In the lab, GaSb (F-43m) shows an electron affinity of 4.06 eV (approximate value). According to PBE, the (10-10) surface of wurtzite GaSb [P63mc] (3.8 Å film) has an electron affinity χ of 3.8 eV.
When undoped Sc2O3 (Ia-3) is measured, the band gap is 6.3 eV. According to PBE0, a neutral O vacancy defect (v_O) (site 1 of 5) in monoclinic Sc2O3 (45-atom cell) has a computed largest spacing between adjacent energy levels near the Fermi level of 3.290 eV and a computed occupied-unoccupied gap of 2.432 eV.
According to rev-vdW-DF2, a sheet of TaNbS2Se2 [Cm] (2 layers) has a near-Fermi-level density of states (DOS, window half-width ≈ 0.2 eV) of 0.701 states/eV per atom.
According to PBE, Pb substituting for Sc in RbScO2 [P63/mmc] (under -4.5% of biaxial strain in the (0001) plane, 1 in 8) (remark: doubtful) has a total spin moment ms of the cell of 0.125 μB and a largest local magnetic moment (spin contribution) of 0.019 μB.
When PtSi (Pnma) is measured, a = 5.93 Å (oP8, on the paper's own axes) and the density is 12.394 g/cm³ (MnP type, X-ray density). At the PBEsol level, orthorhombic PtSi [Pnma] shows a lattice constant a of 5.581 Å, a length of lattice vector b of 3.606 Å, a c-axis lattice parameter of 5.911 Å, a mass density of 12.46 g/cm³, an average nearest-neighbour interatomic distance of 2.421 Å and a shortest interatomic distance of 2.421 Å.
According to PBEsol, As substituting for Ge (site 4 of 4) in SnGeSi [P3m1] (25% As) has a lattice constant a of 4.204 Å, a c-axis lattice parameter of 20.12 Å, a mean dopant–neighbour distance over the 4 closest atoms of 2.473 Å and a relative variation of the volume per atom of 0.893 %.
At the PET-OMAD-S (machine-learned potential) level, ordered Ge0.75Si0.25 [Cm] shows a formation energy of 0.0 eV/atom.
As measured, ZrC (Fm-3m) has a mean surface energy of 0.9 J/m². According to PBE, the (001) surface of B1 ZrC (4.7 Å film) (remark: doubtful: it includes the strain energy of another functional's geometry) has a surface energy per unit area of 1.6 J/m2.